First-principles data

Calculations on BaZrB2O6 [P21/m] with DFT (r2SCAN) yield an atomic volume of 12.2 Å3/atom. When BaZrB2O6 (R3c) is measured, the volume is 13.07 Å³/atom (diffraction).

Calculations on Ga3Ni6VTa2 [P63/mmc] with DFT (r2SCAN) yield a bulk modulus B0 of 195 GPa.

With r2SCAN+rVV10, we obtain for Li3In3Sn5 [R3m] a heat of formation of -0.23 eV atom⁻¹.

With r2SCAN+rVV10, we obtain for Ti2AsF [P4bm] a volumetric mass density of 4.94 g/cm³, an E_compound − E_competing phases of 159 meV atom⁻¹, an atomisation energy per atom of 5.19 eV atom⁻¹ and a density of states at the Fermi level of 0.46 per eV per atom.

Calculations on FeBiO3 [Pc] with r2SCAN+U yield a volumetric mass density of 7.45 g/cm³. In the lab, FeBiO3 (rhombohedral R3c) shows a density of 8.33 g/cm³ (powder, X-ray density, XRD Rietveld).

Calculations on In4BeZn2Te9(42-3) surface [C2] with r2SCAN+rVV10 yield a specific surface energy of 0.48 J/m^2.

Calculations on V7Fe8O24 [P1] with r2SCAN+U yield a modulus of rigidity (G) of 80 GPa and a Young's modulus of elasticity of 211 GPa.

Calculations on SnCs2I4 [Cmce] with r2SCAN+rVV10 yield a net magnetization of 0.00 μ_B/atom.

Calculations on ScLaSr3N4 [P-1] with DFT (r2SCAN) yield a volumetric mass density of 4.77 g/cm³, an E_compound − E_competing phases of 22 meV atom⁻¹ and an atomisation energy per atom of 4.79 eV atom⁻¹.

Calculations on Cu5RuO4 [P21/m] with DFT (r2SCAN) (remark: the magnetic order is undecided) yield a net magnetization of 0.00 μ_B/atom.

With DFT (r2SCAN), we obtain for YGe3N3 [C2221] a heat of formation of -0.48 eV atom⁻¹.

With DFT-PBEsol, we obtain for rutile IrO2 a bulk modulus B0 of 299 GPa.

With DFT (r2SCAN), we obtain for RuMg3O5 [Cmme] (remark: the magnetic order is undecided) a maximum magnetic moment on an individual atom of 1.16 μB, a saturation magnetization of 0.00 T and an energy of the lowest non-ferromagnetic order relative to the ferromagnetic state of -10 meV per magnetic atom.

With hybrid DFT (HSE06), we obtain for SiO2 [Cmc21] a calculated band gap of 7.66 eV. Experimentally, SiO2 (P3221) has an optical gap of 9.65 eV (low-loss EELS onset).

Calculations on Cd2CaCl6 [C2/m] with hybrid DFT (HSE06) yield a calculated minimum direct energy gap of 5.38 eV and a calculated band-gap energy (incl. SOC) of 5.23 eV.

With r2SCAN+U, we obtain for CrAu2PtO6 [Imma] an atomic volume of 11.7 Å3/atom.

Calculations on ZnCu2CaO4 [P42/mmc] with hybrid DFT (HSE06) yield a calculated band gap of 2.17 eV.

Calculations on BiSc2 [P4/nmm] with r2SCAN+rVV10 (remark: the magnetic order is undecided) yield a maximum magnetic moment on an individual atom of 0.36 μB, a saturation magnetization of 0.07 T, a magnitude of the spin polarization at the Fermi level of 12 % and an energy of the lowest non-ferromagnetic order relative to the ferromagnetic state of 3 meV per magnetic atom.

Calculations on ZnNi7Co4 [P4/mmm] with DFT (r2SCAN) yield a heat of formation of -0.04 eV atom⁻¹.

With DFT (r2SCAN), we obtain for VCa5P4 [P21/m] a maximum magnetic moment on an individual atom of 0.96 μB, a saturation magnetization of 0.00 T, a magnitude of the spin polarization at the Fermi level of 0.00 % and an energy of the lowest non-ferromagnetic order relative to the ferromagnetic state of -16.9 meV per magnetic atom.

With DFT (r2SCAN), we obtain for AlCo5 [P-62m] an atomic volume of 11.1 Å3/atom.

With hybrid DFT (HSE06), we obtain for CsLaFe12O20 [F23] a heat of formation of -1.80 eV atom⁻¹.

Calculations on MgSiO5Te [C2/c] with r2SCAN+rVV10 yield a calculated band gap of 4.61 eV.

With r2SCAN+rVV10, we obtain for TiPbO4 [Pc] a net magnetization of 0.00 μ_B/atom.